We ran vdW-DF-cx on Mo1 Re1 S4 [Cm] and found that its ΔE$_f$ is -0.8 eV atom⁻¹.
When Cu3BiS3 [P212121] is calculated with r²SCAN, the computed maximum bandgap in the neighbourhood of the Fermi energy is 0.815 eV and the computed electronic gap between occupied and empty levels is 0.815 eV. When Cu3BiS3 (P212121) is measured, the optical gap is 1.4 eV (direct forbidden Tauc fit, optical absorption).
When Hf substituting for Zr in ZrTaB4 [P6/mmm] (1 in 4) is calculated with GGA-PBEsol, the D(E) averaged from about 0.4 eV below to about 0.4 eV above E$_F$ is 0.229 states/eV per atom.
When Cd2 Pb2 S1 Se3 [I4/mmm] is calculated with GGA-PBE, the computed E$_{gap}$ is 0.0 eV.
We ran revPBE on Al2 La1 O6 Y1 [R32] and found that its average volume per atom is 11 A^3/atom.
When a (110)-oriented Ir1 La1 P1 surface [I4$_1$md] (d$_{slab}$ = 4.4 Å) is calculated with r²SCAN+D3(BJ)-ATM, the work function is 2.8 eV.
When Ag1 Al2 Cu1 [R3m] is calculated with MACE-MPA-0 (machine-learned potential), the lowest Γ-point phonon frequency excluding acoustic modes (imaginary reported as negative) is 71.70 cm⁻¹.
When neutral In on the As site (next to 3 Al and 1 In) in Al1 As5 Ga1 In3 [Cm] (vs. pure elements, 30 atoms/cell) is calculated with PET-OMat-S (machine-learned potential), the defect formation energy is 2.4 eV.
We ran GGA-PBE on Zr$_2$InC MAX phase [P6$_3$/mmc] and found that its D(E) averaged from about 0.4 eV below to about 0.4 eV above E$_F$ is 0.336 states/eV per atom.
We ran GGA-PBE on a Pb-for-Ti substitution in Mo6 Ta1 Ti1 [P4/mmm] (site fraction 1/4) and found that its unit cell dimension a is 4.515 angstrom, its cell length c is 6.390 angstrom, its average distance from the impurity site to the 8 nearest atoms is 2.829 angstrom and its relative change in mean atomic volume is 1.487 %.
When a (100)-oriented C2 N3 Rb1 surface [Pbcm] (d$_{slab}$ = 8.6 Å) is calculated with PW91, the conduction band minimum below the vacuum level is 1.7 eV.
We ran WC on a (11-20)-oriented Mg1 Se2 Zn1 surface [R3m] (d$_{slab}$ = 10.2 Å) and found that its computed E$_{gap}$ is 2.1 eV.
We ran GGA-PBEsol on Ba1 La2 O6 Zr1 [P2$_1$/c] and found that its average volume per atom is 17 A^3/atom.
When Fe8 Hf2 Mo1 W1 [P3m1] is calculated with GGA-PBEsol (remark: doubtful), the unit cell dimension a is 4.705 angstrom, the cell length c is 7.788 angstrom, the density is 12.05 g cm⁻³, the average distance from each atom to its closest neighbor is 2.459 angstrom and the average distance from Hf to its 16 nearest neighbors is 2.799 angstrom.
We ran GGA-PBE on neutral Ge on the Sn site (site 2 of 2) in Ge2 N4 Sn1 [Pm] (vs. pure elements, 28 atoms/cell) and found that its defect formation energy is -1.3 eV.
We ran MEAM (force field) on Al1 Mg1 [R-3m] and found that its average volume per atom is 20 A^3/atom.
When a (010)-oriented As1 P1 Ta2 surface [Imm2] (d$_{slab}$ = 5.1 Å) is calculated with GGA-PBEsol, the work function is 4.6 eV.
We ran GGA-PBEsol on a (11-20)-oriented C2 Nb1 Si1 surface [R3m] (d$_{slab}$ = 9.6 Å) and found that its average distance from each atom to its closest neighbor is 1.906 angstrom, its z$_{max}$ − z$_{min}$ of the slab's atomic positions is 8.126 angstrom and its shortest nearest-neighbor distance is 1.810 angstrom.
We ran HSE06@PBE on the (110) face of sodium chloride (NaCl) (d$_{slab}$ = 10.0 Å) and found that its computed direct band gap is 5.522 eV. Experimentally, bulk NaCl (Fm-3m) has a band gap of 8.5 eV.
When the (111) face of purple plague (AuAl$_2$) (d$_{slab}$ = 6.9 Å) is calculated with r²SCAN, the work function is 4.4 eV.
When Hf2 Ni1 Pt5 Si8 [Pm] is calculated with GGA-PBEsol, the ΔE$_f$ is -0.6 eV atom⁻¹.
We ran GGA-PBE on Al1 In1 N4 Sc2 [C2/m] and found that its shortest nearest-neighbor distance is 2.151 angstrom.
We ran GGA-PBEsol on a (11-20)-oriented I1 P1 Zn2 surface [P3m1] (d$_{slab}$ = 6.0 Å) and found that its surface energy per unit area is 0.4 J m-2.
When CoCuSbAs [P3m1] is calculated with MACE-MPA-0 (machine-learned potential), the ΔE$_f$ is -0.1 eV atom⁻¹.